Simulation summary

compound; symmetry; case; observed; theory; WF [eV]
1T-VSe2 (10-13); P-3m1, no. 164; outermost layer Se, subsurface Se, V and Se; VSe2 (P-3m1): work function 5 eV (film, 1 layer, 300 K, synchrotron photoemission); r2SCAN+rVV10; 5.68
tetragonal Al8Fe4La (101); I4/mmm, no. 139; outermost layer Al, subsurface Al and Fe2Al2; -; r²SCAN; 4.34
cubic InSc3O (100); Pm-3m, no. 221; outermost layer Sc2O, subsurface ScIn; -; r²SCAN; 3.11
orthorhombic CoErSi (101); Pnma, no. 62; outermost layer Er, subsurface ErSi; -; r²SCAN; 2.96
BaPd5; P6/mmm; (10-11) surface, ending in Pd over Pd and Pd; -; r²SCAN; 4.39
tetragonal Sn3Ba5 (112); I4/mcm, no. 140; outermost layer Ba, subsurface 2 Ba; -; r²SCAN; 2.19
simple cubic Bi (110); Pm-3m, no. 221; outermost layer Bi, subsurface Bi; Bi (rhombohedral, R-3m): work function 4.34 eV; r2SCAN+rVV10; 4.12
YIr3Ga2; P6/mmm; (0001) surface, ending in YGa2 over 3 Ir; -; r²SCAN; 4.12